CdGaSbSe [R3m], biaxially strained by -1% in the (0001) plane by r²SCAN0 => theoretical min. direct gap 1.723 eV
intermetallic Zr3Nb3Ir2 [Pmm2], lattice fixed to that of Ti3Nb3Ir2 by optB88-vdW => electronic DOS in a window of about ±0.2 eV centered on the Fermi energy 0.759 states/eV per atom
AlAsSnSe [P3m1] by r²SCAN+D3(BJ) (remark: without LO-TO splitting) => highest Γ-point phonon frequency 369 cm⁻¹
intermetallic Ag8CuNi [Cmmm], biaxially strained by -3% in the (001) plane by r²SCAN => first-shell Cu bond distance (max.) 2.871 Å, εzz (z normal to the (001) plane) 3.920 %
cesium lithium zirconium selenide Cs2Li2ZrSe4 [C222] by r²SCAN => average ε∞ 3.820, direction-averaged n(0) 1.954
Au2Cu3AgIn2 [C222] by r²SCAN (remark: without LO-TO splitting) => highest Γ-point phonon frequency 181 cm⁻¹
ScGe2SbSeS4 [Cm] by GGA-PBEsol => cell volume per atom 22 Å³/atom
samarium rhodium carbide SmRh3C [Pm-3m] by mBEEF (remark: doubtful: the cell isn't fully relaxed) => magnetization M 1.0 μB per atom
La2SbSe [R-3m] by PET-OMAD-S (machine-learned potential) (remark: without LO-TO splitting) => highest Γ-point phonon frequency 164 cm⁻¹
titanium mononitride [Pm-3m] by r²SCAN => cell volume per atom 12 Å³/atom; vs experiment: TiN (Fm-3m): volume = 9.49 Å³/atom (diffraction)
ZrSSe [P2_1/m], biaxially strained by -1.5% in the (100) plane by DD-r²SCANH => theoretical min. direct gap 1.444 eV
intermetallic RuIr3 [Pmmm] by DFT-LDA => electronic DOS in a window of about ±0.2 eV centered on the Fermi energy 0.956 states/eV per atom, ⟨vF⟩ 5.407 10⁵ m/s
Mg9InSi2 [P4/mmm] by SG4 => electronic DOS in a window of about ±0.4 eV centered on the Fermi energy 0.366 states/eV per atom
strontium molybdenum fluoride SrMoF6 [P312], biaxially strained by +0.8% in the (11-20) plane by BLYP => magnetization M 0.2 μB per atom
Ca4Cu4SbAs3 [I4mm] by r²SCAN => min. optical phonon freq. at Γ (imag. as negative) 66.42 cm⁻¹
silver zinc bromide Ag2ZnBr4 [I-4], lattice fixed to that of Ag2ZnCl4 by r²SCAN => average ε∞ 4.146, direction-averaged n(0) 2.036, double refraction (ne − no) -0.039